DFT results

## InNaO in P4/mmm
rev-vdW-DF2 results
volume: 17.2 Å³ per atom

## Pb2NaTlI6 in P4/mmm, #123
DFT-PBEsol results
volume: 47.8 Å³ per atom

## Al2InSb3 in P3m1, #156
PET-MAD-S 1.6 (machine-learned potential) results
volume: 31.2 Å³ per atom

## Ga2InP3 in I-4m2, #119, (110) plane strained biaxially by +0.75%
GFN1-xTB (tight binding) results
volume: 23.6 Å³ per atom

## NbHfZrN3 in Imm2, #44
DFT-PBE results
volume: 11.6 Å³ per atom

## Rh3LaB in Pm-3m, #221
DFT-r2SCAN results
volume: 15.5 Å³ per atom
measured: volume 15.42 Å³/atom (diffraction)

## ordered Ge1.5Si1.5N4 in Cc, #9, (100) plane strained biaxially by -1.5%
DFT-PBEsol results
volume: 11.2 Å³ per atom

## MoSSe in P6_3mc, #186
GFN1-xTB (tight binding) results
remark: doubtful: it relaxed to a cell whose proportions differ from the given one's by over 8%
volume: 18.9 Å³ per atom

## AlGaInP3 in Imm2, #44
GFN1-xTB (tight binding) results
volume: 23.1 Å³ per atom

## InNiLi2F7 in Imma, #74
PBE+U results
volume: 12.7 Å³ per atom

## omega-phase titanium, under 8 GPa pressure
DFT-PBE results
volume: 16.1 Å³ per atom
measured: Ti (P63/mmc) at ambient pressure: volume 17.66 Å³/atom (diffraction)

## Cu2TaZr in P4mm, #99, under 4 GPa pressure
revPBE results
volume: 16.1 Å³ per atom

## ordered Sn0.125Si0.375Ge0.5 in P3m1, #156
PET-MAD-S 1.6 (machine-learned potential) results
volume: 23.2 Å³ per atom

## Si2CGe in P3m1
DFT-PBE results
volume: 15.4 Å³ per atom

## Al4CuRh in I422, #97
PET-OMAD-S (machine-learned potential) results
volume: 14.8 Å³ per atom

## PbTiBa2O6 in Fm-3m, #225, (001) plane strained biaxially by -3.6%
optB88-vdW results
volume: 14.0 Å³ per atom

## hafnium silicate in Cmmm, #65
r²SCAN+D3(BJ)-ATM results
volume: 10.1 Å³ per atom
measured: HfSiO4 (I41/amd): volume 10.73 Å³/atom (diffraction)

## ZnBe3S2Te2 in R3m, #160
MACE-MPA-0 (machine-learned potential) results
volume: 20.3 Å³ per atom

## Zr2PbBaO6 in Cmcm, #63
DFT-r2SCAN results
volume: 14.6 Å³ per atom

## WP2 in C2/m, -1.2% uniaxial strain along [001]
DFT-PBE results
volume: 14.8 Å³ per atom
measured: unstrained WP2 (C2/m): volume 14.60 Å³/atom (diffraction)

## Ga2In4As3Sb3 in C2, #5, uniaxial [001] strain of +1.2%
DFT-PBEsol results
volume: 29.3 Å³ per atom

## ordered Si0.5Sn0.5 in P6_3mc, #186, (0001) plane strained biaxially by +0.5%
CHGNet 0.3.0 (machine-learned potential) results
volume: 27.9 Å³ per atom

## Ga2In5P4As3 in R3m, #160
PET-OMat-S (machine-learned potential) results
volume: 26.2 Å³ per atom

## 4H-Si in P63/mmc
SevenNet-0 (machine-learned potential) results
volume: 20.4 Å³ per atom
measured: Si (Fd-3m): volume 20.02 Å³/atom (diffraction)